Li2Ga (Cmcm), -2% uniaxial strain along [010] by r2SCAN meta-GGA => theoretical band-gap energy 0.00 eV
Cs2LiInF6 (P-3m1) by PET-OMAD-S (machine-learned potential) => min. optical phonon freq. at Γ (imag. as negative) 39.21 1/cm
VInO3 (R-3) by DFT (PBEsol) (remark: doubtful: the k-mesh, or the interpolation on it, may be too coarse) => bulk modulus B 190 GPa
Sc3Pd2Ni (P4/mmm) by HSE06 hybrid DFT => bulk modulus B 116 GPa
ordered Zr0.5Ti0.5Si (P21/m) by HSE06 hybrid DFT (remark: without LO-TO splitting) => ω_max(Γ) 430 1/cm
Ba2RuInO6 (Fm-3m), +1.5% biaxial strain in the (111) plane by r²SCAN+D3(BJ)-ATM (remark: not the ground state) => cell volume per atom 14.0 Å³ per atom; vs observed: unstrained Ba2RuInO6 (P-3m1): volume = 14.34 Å³/atom (diffraction)
Ag3AsSe4 (P-43m) by r2SCAN meta-GGA => heat of formation -0.07 eV per atom
RbMoTeO6 (P312), uniaxially strained by +0.5% along [0001] by PET-OMat-S (machine-learned potential) => cell volume per atom 17.7 Å³ per atom
SnGe2 (P-3m1), +1% equibiaxial strain in (0001) by r²SCAN+SOC => cell volume per atom 27.3 Å³ per atom
YbMn2Sb2 (P-3m1) by r2SCAN meta-GGA => net magnetic moment μ 0.00 Bohr magnetons per atom
ZrTaSnSe6 (P3m1) by r²SCAN+rVV10 => heat of formation -0.94 eV per atom
TiPt6Pd (P4/mmm) by rMS-RPBEl => theoretical band-gap energy 0.00 eV
ZrHfNbN3 (P3m1), -0.75% equibiaxial strain in (0001) by PET-OMat-S (machine-learned potential) (remark: without LO-TO splitting) => ω_max(Γ) 523 1/cm
RuPt (R-3m) by vdW-DF3-opt1 => cell volume per atom 14.4 Å³ per atom
CdTiN2 (R-3m) by DFT-LDA => Voigt–Reuss–Hill shear modulus 76.78 GPa, Hill-averaged Young's modulus 206.7 GPa, elastic modulus C11 416.3 GPa, elastic modulus C12 134.6 GPa, elastic modulus C13 138.2 GPa
NaAu3ZrSe4 (P-43m) by HLE16 => electron effective mass m* 0.25 m₀
L12 CrNi3 (Pm-3m), -1% uniaxial strain along [001] by SevenNet-l3i5 (machine-learned potential) => cell volume per atom 11.1 Å³ per atom
BaMgZnAl (F-43m), at 1.5 GPa by r²SCAN+D4 => cell volume per atom 24.8 Å³ per atom
zinc cyanamide (I-42d), uniaxially strained by -0.5% along [110] by r2SCAN meta-GGA => ⟨ε⊥⟩ 0.100 %
CsNbO3 (P4mm) by AM05 => heat of formation -2.42 eV per atom
ordered Mg0.5Cd0.25Zn0.25Se0.5S0.5 (Cm) by HISS (remark: doubtful: it includes the strain energy of another functional's geometry) => alloy formation enthalpy from the Cm parent compounds Mg2CdZnSe4 and Mg2CdZnS4 5.058 meV per atom
Sc4CSe3 (Cmmm) by MACE-MPA-0 (machine-learned potential) => heat of formation -1.43 eV per atom
W6ZnSi (Pm-3) by DFT (PBEsol) => theoretical band-gap energy 0.00 eV
La2AsSe (P4/mmm) by optPBE-vdW => product of resistivity and electron mean free path in the ab plane 21.06 10⁻¹⁶ Ω m², ρ0λ along c 21.32 10⁻¹⁶ Ω m²